DFT results

Formula & Space group & System & Method & Remark & Result & measured \\
\hline
hexagonal sodium yttrium oxide & P6₃/mmc, no. 194 & ε_[11-20] = -2%, uniaxial & r²SCAN+SOC & - & V/N 14 A^3/atom & unstrained NaYO2 (C2/c): volume = 13.62 Å³/atom (diffraction) \\
monoclinic AuK₂Rb₂ICl₂ & P2/m, no. 10 & - & SOGGA & - & me* 0.61 m_0 & - \\
rhombohedral PbCdTl₂Br₆ & R3, no. 146 & - & SevenNet-l3i5 (machine-learned potential) & - & bulk modulus B0 20 GPa & - \\
cubic OsNbLiSi & F-43m, no. 216 & - & MS2 & doubtful: the gap is so narrow that the bands may be inverted & me* 0.31 m_0 & - \\
monoclinic Lu₂NSeF & C2/m, no. 12 & - & r²SCAN & - & crystal density 8.835 g cm⁻³; mean nearest-neighbour distance 2.342 Å; cell parameter a 12.52 Å; b lattice parameter 3.744 Å; length of lattice vector c 9.087 Å; interaxial angle β in the conventional cell 125.4 ° & - \\
cubic Ni₄AlCa & F-43m, no. 216 & same cell size and shape as CaMgNi₄ & PBEsol+SOC & - & electronic DOS in a window of about ±0.2 eV centered on the Fermi energy 0.820 states/eV per atom & - \\
rhombohedral ZnMg₃Se₄ & R-3m, no. 166 & under 7.5 GPa & HSE & - & calculated smallest direct gap 2.374 eV & - \\
tetragonal Na₂RbBN₂ & I4/mmm, no. 139 & - & GGA-PBEsol & - & bulk modulus B0 45 GPa & - \\
triclinic CuC₂NH₂Br & P-1, no. 2 & (010) biaxial strain, ε∥ = +2.4%, ε⊥ = 0 & HSE06+D3(BJ) & without LO-TO splitting & ω_max(Γ) 3222 cm⁻¹ & - \\
Cs3KMoWO8 & P3m1 & - & r²SCAN & without LO-TO splitting & ω_max(Γ) 945 cm⁻¹ & - \\
hexagonal molybdenum mononitride & P6₃/mmc, no. 194 & ε_[0001] = -0.75%, uniaxial & r²SCAN & - & electron-phonon resistivity at 300 K 19 μΩ-cm & - \\
rhombohedral SnSrTe₂ & R-3m, no. 166 & - & mBEEF & - & ΔEf -1.0 eV per atom & - \\
tetragonal Mo₃Nb & P4₂/mmc, no. 131 & - & r²SCAN & - & phonon-limited in-plane resistivity ρab at 300 K 34.58 μΩ-cm; phonon contribution to the c-axis resistivity at 300 K 35.47 μΩ-cm; 300 K electron mean free path 3.842 nm & - \\
monoclinic MoTi₂Si₂ & C2/m, no. 12 & - & HSE & - & ΔEf -0.4 eV per atom & - \\
orthorhombic Ni₈La₂SiGe & Immm, no. 71 & - & r²SCAN & - & electronic DOS in a window of about ±0.4 eV centered on the Fermi energy 0.604 states/eV per atom; highest zone-center phonon frequency of the computed cell 345.7 cm⁻¹; excess enthalpy over a mechanical mixture of Cmmm LaNi₄Si and Cmmm LaNi₄Ge 0.070 meV atom⁻¹ & - \\
Ta2Au & I4/mcm & - & HSE & - & electronic DOS in a window of about ±0.2 eV centered on the Fermi energy 0.497 states/eV per atom & - \\